According to SevenNet-l3i5 (machine-learned potential), Ni6GaSi (nickel gallium silicide) [No. 123] has a volume of 11.1 Å³/atom.
Experimentally, unstrained Zr0.5Ti0.5Se2 (P2/m) has a volume of 23.13 Å³/atom (diffraction). According to r²SCAN+D3(BJ), ordered Zr0.5Ti0.5Se2 [No. 10] (+1.2% biaxial strain in the (100) plane) has a volume of 24.1 Å³/atom.